DFT results

r²SCAN predicts that Co$_2$N$_4$Sr$_5$ [P4/ncc, tetragonal] has a formation enthalpy of -0.68 eV per atom.

r²SCAN gives Al$_2$GaN$_3$ [P6$_1$, hexagonal] a computed VBM–CBM gap of 3.94 eV. Measurements on Al2GaN3 (alloy, P63mc) find a band gap of 4.87 eV (film, optical transmittance and reflectance).

the study of adsorption in HSE06 (starting from r2SCAN's structures) predicts that the (0001) surface of Mo3Au2N2 [P63/mmc] has a HSE06 adsorption energy of CO of -0.23 eV.

HSE predicts that Ca$_6$Ga$_{18}$GeLa$_6$O$_6$S$_{35}$ [P1, triclinic] has an average volume per atom of 22.1 A^3/atom.

r2SCAN+rVV10 predicts that the (102) surface plane of AgHgI$_2$ [P$\bar{1}$, triclinic] has a surface energy per unit area of 0.21 J/m^2.

r²SCAN gives Al$_2$Ga$_2$MnRh$_2$ [P4mm, tetragonal] an average volume per atom of 14.9 A^3/atom.

r2SCAN+U gives Rb2CoTe3O12 [C2/m] a mass density of 4.59 g/cm^3 and a formation energy ΔE$_{cp}$ relative to the most competing phases of -31 meV atom⁻¹.

r²SCAN gives Mg$_{21}$N$_{30}$Ta$_{10}$ [Cm, monoclinic] a bulk elastic modulus of 190 GPa.

r2SCAN+rVV10 predicts that Gd2YO3ClF2 [P-3m1] (metal: Li) has a reduction potential vs. Li of 0.24 V and a Q$_{red}$ (first step, Li uptake) of 77 mAh/g.

r²SCAN predicts that O$_9$ThY$_5$ [C2/m, monoclinic] has an average volume per atom of 14.2 A^3/atom.

r2SCAN+rVV10 predicts that MgScSi2Te6 [R3] has an average volume per atom of 29.6 A^3/atom.

r²SCAN predicts that the (201) surface of CsCuSnS3 [P4/mcc] (remark: may be polar) has a surface energy per unit area of 0.26 J/m^2.

r2SCAN+rVV10 gives SrMg2N2 [P-3m1] a mass density of 3.84 g/cm^3, a formation energy ΔE$_{cp}$ relative to the most competing phases of -41 meV atom⁻¹ and a cohesive energy of the solid of 3.96 eV per atom.

r²SCAN predicts that Hf$_2$Te [C2/m, monoclinic] has a weighted surface energy of the Wulff shape of 0.44 J/m^2, a fractional area of the dominant set of symmetry-equivalent faces on the Wulff polyhedron of 60 %, a flatness of the Wulff polyhedron of 3.74, an elongation of the equilibrium crystal habit of 1.37, a Wulff shape sphericity Ψ of 0.62 and a formation energy of a 5 nm nanoparticle of -0.407 eV per atom.

r²SCAN predicts that Al$_3$NiRu$_2$ [Cmmm, orthorhombic] has a formation enthalpy of -0.78 eV per atom.

r2SCANh predicts that Ag15AuGa8B8O32 [I-4] has a formation enthalpy of -1.48 eV per atom.